We ran EAM (force field) on W3Mo (R-3m) (+1.2% biaxial strain in the (11-20) plane) and found that its atomic volume is 16 Å³ per atom.
When Sc2RhLi (Fm-3m, cubic) is calculated with r2SCAN meta-GGA, the atomic volume is 18 Å³ per atom.
When KO3Br (R3m, rhombohedral) is calculated with PBEsol+D3 (remark: doubtful: it relaxed to a cell whose proportions differ from the given one's by over 8%), the atomic volume is 16 Å³ per atom. In experiments on it, the volume is 16.95 Å³/atom (diffraction).
When BiPO4 (Cmmm) is calculated with PET-MAD-S 1.6 (machine-learned potential), the atomic volume is 12 Å³ per atom. When BiPO4 (P21/m) is measured, the volume is 13.44 Å³/atom (diffraction).